Task: estimate the r2SCAN+U result for β-tungsten oxide (W10O29).
Answer: magnetic moment 0.01 μ_B/atom

Q: What does vdW-DF3-opt2 give for YAH (yttrium orthoaluminate)?
A: The V/N is 11.8 Å3/atom.
As measured, it has a volume of 12.34 Å³/atom (diffraction).

Q: What does optB88-vdW give for β-UO3 (space group P21)?
A: The ΔE_f is -3.18 eV/atom.
Experiment gives it a formation enthalpy of -1220 kJ/mol (β).

Task: estimate the r2SCAN0 result for In2Te3 (indium(III) telluride) (space group Imm2, orthorhombic).
Answer: calculated energy band gap 1.85 eV
In experiments on In2Te3 (sphalerite, high-temperature, F-43m), the band gap is 1.0 eV (298 K, approximate).